r2SCAN+rVV10 run on Pb3CdSe4 (Cmmm, No. 65) finished: volume = 27.4 Å³ per atom
r2SCAN+U run on SrNb2V2O11 (Cm, No. 8) finished: volume = 14.8 Å³ per atom
r2SCAN+U run on Ca4Ti4O11 (P1) finished: volume = 11.9 Å³ per atom
DFT-r2SCAN run on Fe6IrSi (P4/mmm, No. 123) finished: volume = 12.1 Å³ per atom
DFT-r2SCAN run on ZrWO4 (P2/c, No. 13) finished: volume = 12.0 Å³ per atom
DFT-r2SCAN run on La3Bi2Se (P-3m1, No. 164) finished: volume = 34.0 Å³ per atom
optB86b-vdW run on La2BiN (P4/nmm) finished: volume = 27.2 Å³ per atom
r2SCAN+rVV10 run on Ag2CrCl6 (P-1) finished: volume = 22.7 Å³ per atom
DFT-r2SCAN run on Mo6Fe7 mu phase finished: volume = 13.3 Å³ per atom
r2SCAN+rVV10 run on YMoN3 (Pna21) finished: volume = 12.1 Å³ per atom
DFT-r2SCAN run on LaCrOS2 (Pnma, No. 62) finished: volume = 17.7 Å³ per atom [experiment: volume 17.41 Å³/atom (diffraction)]
rev-vdW-DF2 run on NaCu4Sb2 (R-3m, No. 166) finished: volume = 19.0 Å³ per atom
rev-vdW-DF2 run on Ca7LaN3 (P3m1, No. 156) finished: volume = 26.1 Å³ per atom
r2SCAN+U run on YVO4 (I41/amd) finished: volume = 13.3 Å³ per atom [experiment: volume 13.28 Å³/atom (diffraction)]
DFT-r2SCAN run on Ti2Ag (I4/mmm) finished: volume = 17.1 Å³ per atom
DFT-r2SCAN run on Mg2IrSn (F-43m) finished: volume = 17.3 Å³ per atom
r2SCAN+U run on Li4PbMnO6 (C2, No. 5) finished: volume = 9.7 Å³ per atom
DFT-r2SCAN run on Sc5AsS5 (C2/m) finished: volume = 19.7 Å³ per atom
DFT-r2SCAN run on MoRh5 (P-62m) finished: volume = 13.9 Å³ per atom
B3LYP run on Ti2SnO6 (P-31m) finished: volume = 10.9 Å³ per atom
DFT-HSE06 run on Al5Sb3Te3 (Cm, No. 8) finished: volume = 30.8 Å³ per atom
DFT-r2SCAN run on Hf6Os7Al16 (Fm-3m, No. 225) finished: volume = 15.9 Å³ per atom
DFT-r2SCAN run on Pa2Pd2Sn (Cmmm) finished: volume = 21.8 Å³ per atom
r2SCAN+rVV10 run on Tl2SrO4 (Pnma) finished: volume = 14.4 Å³ per atom [experiment: volume 14.27 Å³/atom (diffraction)]